PBEsol gives ordered ZrSn0.5Ge0.5O4 (Cmm2) a computed smallest valence-to-conduction band gap at the same k-point of 2.492 eV.

PBE+D3(BJ) predicts that Hg6O7Si2 (C2/m) (uniaxially strained by +0.8% along [100]) has a hole conductivity effective mass (directional harmonic mean) of 0.756 m_0, an E(ε) − E(0) of 0.474 meV/atom and a uniaxial stress (tension positive) of 1.144 GPa.

MACE-MPA-0 (machine-learned potential) gives ordered Li3Cd0.5Zn0.5 (R-3m) (-2.4% (0001) biaxial strain) a volume of 16.9 Å³/atom.

PBEsol gives CaHfO6SrTa (I-4) a computed VBM–CBM gap of 0.00 eV.

TPSS predicts that ordered AlP0.5As0.5 (Ima2) (remark: doubtful: it includes the strain energy of another functional's geometry) has an energy relative to the R3m ordering of -0.757 meV/atom.

r2SCAN predicts that ordered Ba0.5Sr0.5TiO3 (Fm-3m) has a computed smallest valence-to-conduction band gap at the same k-point of 2.234 eV. Measurements on Ba0.5Sr0.5TiO3 (alloy, Pm-3m) find a smallest direct gap of 3.96 eV (film, optical transmittance).

LDA gives InGaSb2 (Ima2) a volume of 30.7 Å³/atom.

MACE-MPA-0 (machine-learned potential) predicts that HfNiO8Ta2 (P2) has a volume of 11.8 Å³/atom.

PBE gives hcp Cd (P63/mmc) (-2% biaxial strain in the (0001) plane) a DOS within ~0.2 eV of E_F of 0.244 states/eV per atom, an average Fermi velocity of 12.93 10⁵ m/s and an average in-plane stress (σ_xx + σ_yy)/2 (tensile > 0) of -2.967 GPa.

PBEsol gives CoFe2Pd (Cmmm) (+1% (010) biaxial strain) a magnetic moment per atom of 1.86 μB per atom.

PET-MAD-S 1.6 (machine-learned potential) predicts that Cu3Pt (C2/m) has a volume of 12.6 Å³/atom.

HSE06@PBE gives NaCs3H4 (Pmmm) a computed VBM–CBM gap of 2.56 eV.

MACE-MPA-0 (machine-learned potential) gives copper scandium oxide (P63/mmc) (lattice fixed to that of CuGaO2) a min. optical phonon freq. at Γ (imag. as negative) of 46.74 cm-1.

r2SCAN predicts that Al2O5Zr (Cmcm) has a lattice parameter along the a axis of 3.632 Å, a b of 9.538 Å, a length of lattice vector c of 10.29 Å, a theoretical density of 4.196 g/cm3, a mean NN distance of 1.883 Å and a minimum first-shell coordination distance d_min of Zr of 2.000 Å.

PBE predicts that a 2D form of FeI4Li has a highest spin magnetic moment among all atomic sites of 3.234 μB.

PBE+D3(BJ) gives AuInO2 (P4mm) a theoretical density of 9.519 g/cm3, a mean NN distance of 2.203 Å, a lattice parameter along the a axis of 4.273 Å, a length of lattice vector c of 3.284 Å and an average nearest-neighbor distance at the 4-coordinate In site of 2.310 Å.